PBE predicts that B2 RuSc in Pm-3m has a volume per atom of 17 A^3/atom. In the lab, RuSc (Pm-3m) shows a volume of 16.43 Å³/atom (diffraction).
PBE gives fluorite-type Ga2Au a D(E) averaged from about 0.2 eV below to about 0.2 eV above EF of 0.309 states/eV per atom and a mean Fermi speed of 11.18 10⁵ m/s.
PET-MAD-S 1.6 (machine-learned potential) gives CuNb in I41/amd (remark: without LO-TO splitting) a maximum zone-center phonon frequency (no LO-TO splitting) of 218 cm^-1.
PBEsol gives CaMg2P2 in P-3m1 a ΔHf of -1.0 eV atom⁻¹.